[PBE0@PBE] W₃MoS₇Te (Cm, no. 8), two-dimensional crystal, 2 layers: calculated band gap = 2.24 eV
[PBEsol] GaP, (110)-oriented film, about 10 Å thick: calculated band gap = 0.86 eV
[HSE03] AgAlSeS (I2₁2₁2₁, no. 24): calculated band gap = 2.48 eV
[PBEsol] Ga₆PN₅ (P31m, no. 157): calculated band gap = 1.30 eV
[PBE] CdHgZn₃S₅ (R3m, no. 160): calculated band gap = 0.76 eV
[r2SCAN] NiSnSb2 (R3m): calculated band gap = 0.00 eV
[r²SCAN+SOC] In (I4/mmm): calculated band gap = 0.00 eV; vs measured: band gap = 0 eV (a metal, no gap)
[PBE] costibite CoSbS, (010) surface, 9.6 Å film: calculated band gap = 0.00 eV; vs measured: bulk CoSbS (phase not stated): band gap = 0.69 eV (from high-temperature resistivity, resistivity Arrhenius fit)
[HSE06@PBE] Mg2ZnO3, (10-10) film, about 10 Å thick ({211} on the underlying cubic axes), with Ca for the outermost Mg: calculated band gap = 2.12 eV
[HSE06] HgZn₄Se₃Te₂ (R3m, no. 160), (112̄0) surface, 8.3 Å film: calculated band gap = 2.23 eV
[PBE] Ba₄Sn₃PbS₈ (P1, no. 1): calculated band gap = 1.48 eV
[PBE0@PBE] 2H-WS₂ (P6₃/mmc, no. 194), two-dimensional crystal, 1 layer: calculated band gap = 3.06 eV; vs measured: WS2 (monolayer, P63/mmc): optical gap = 2.0 eV (monolayer, film, photoluminescence)
[HSE06] KNbO₃ (P4mm, no. 99): calculated band gap = 2.90 eV
[LDA] GaAlPAs (P3m1, no. 156), (112̄0) surface, 5.9 Å film: calculated band gap = 1.00 eV
[r2SCAN] C11b NbSi2 (I4/mmm), (001) surface, 12.2 Å film: calculated band gap = 0.00 eV; vs measured: bulk NbSi2 (phase not stated): band gap = 0 eV (metallic, no gap)
[AM05] LiSc (P4/mmm, no. 123): calculated band gap = 0.00 eV
[revTPSS] BaTe, (110)-oriented film, about 10 Å thick, with Pb for the outermost Ba: calculated band gap = 0.88 eV
[HSE06] GaScO₃ (P3m1, no. 156): calculated band gap = 3.32 eV
[PBEsol] ZrTiO₄ (Pc, no. 7), (010) surface, 14.9 Å film: calculated band gap = 3.00 eV; vs measured: bulk ZrTiO4 (alloy, Pbcn): band gap = 3.65 eV (diffuse reflectance at room temperature)
[r2SCAN] wurtzite InP (P63mc), (11-20) surface, 8.4 Å film: calculated band gap = 1.86 eV; vs measured: InP (P63mc): band gap = 1.42 eV (nanostructure, 300 K, photoluminescence)
[HSE06@PBE] α-CdSO4 (Pmn21), (100) surface, 13.0 Å film: calculated band gap = 4.90 eV
[HSE06@PBE] Mo₄Se₅S₃ (Cm, no. 8), two-dimensional crystal, 1 layer: calculated band gap = 1.99 eV
[LDA] HgZnTe₂ (R3m, no. 160), (112̄0) surface, 8.9 Å film: calculated band gap = 1.25 eV
[PBEsol] KNaPbPN (Pmm2, no. 25): calculated band gap = 0.00 eV
[HSE06] Mg₂STe (Cm, no. 8), (010) surface, 4.3 Å film: calculated band gap = 3.84 eV
[WC] AlInO₃ (R3c, no. 161), (112̄0) surface, 5.2 Å film: calculated band gap = 1.64 eV
[PBEsol] SnS (Pnma, no. 62), (010) surface, 4.0 Å film: calculated band gap = 1.19 eV; vs measured: bulk SnS (Pnma): band gap = 1.1 eV
[HSE06@PBE] fluorite-type MgF₂: calculated band gap = 8.59 eV; vs measured: MgF2 (P42/mnm): band gap = 12.4 eV (reflectance)
[PBE+D3(BJ)] CdHgCl₄ (C2/m, no. 12), two-dimensional crystal, 1 layer: calculated band gap = 2.74 eV
[PBE+D3(BJ)] GeSiP₂ (Cm, no. 8), two-dimensional crystal, 1 layer: calculated band gap = 1.59 eV
[r²SCAN+D4] In₂SeS (R3m, no. 160), two-dimensional crystal, 4 layers: calculated band gap = 1.28 eV
[HSE03] PbGeBr₂I₂ (P2/m, no. 10), two-dimensional crystal, 1 layer: calculated band gap = 2.70 eV